DFT results

[r2SCAN meta-GGA] Ge3Si11 in R3m: volume = 20.6 Å³ per atom
[DFT (PBEsol)] ordered RaSr0.5Ca0.5Br4 in C2/m: volume = 34.9 Å³ per atom
[HSE06 hybrid DFT] TlSiO3 in P-31m: volume = 14.5 Å³ per atom
[DFT (PBEsol)] ordered Ga0.6Al0.4P0.4Sb0.6 in R3m: volume = 25.1 Å³ per atom
[r2SCAN meta-GGA] ordered CaHf0.5Zr0.5Sb0.5P1.5 in Pm, under biaxial strain of +1% in the (001) plane: volume = 23.1 Å³ per atom
[MACE-MPA-0 (machine-learned potential)] ordered Hf0.5Ti0.5Se2 in Pmn2_1: volume = 26.1 Å³ per atom
[r2SCAN meta-GGA] Ta2WSi6 in C222: volume = 14.0 Å³ per atom
[r2SCAN meta-GGA] Mn2N in P6_3/mmc, under 2 GPa: volume = 8.5 Å³ per atom
[r2SCAN meta-GGA] Nb8Sn in Fmmm: volume = 18.4 Å³ per atom
[HSE06+D3(BJ)] gray As in R-3m, -3% uniaxial strain along [11-20]: volume = 20.0 Å³ per atom [measured: unstrained As (R-3m): volume 21.30 Å³/atom (4 K, diffraction)]
[HSE12] LaNi4Sn in Cmmm: volume = 15.8 Å³ per atom
[r2SCAN meta-GGA] Ir3Ga2Al in P4/mmm: volume = 13.7 Å³ per atom
[HSE06 hybrid DFT] BaSrCrTaO6 in F-43m (remark: not the ground state): volume = 12.6 Å³ per atom
[DFT (PBEsol)] ordered Mg0.75Hg0.25Te in P-43m, under 4 GPa: volume = 30.8 Å³ per atom
[EAM (force field)] TiTaCu in P4/nmm, under 6 GPa: volume = 15.4 Å³ per atom
[MACE-MPA-0 (machine-learned potential)] Sr2Cu2MgO2S2 in I4/mmm: volume = 16.2 Å³ per atom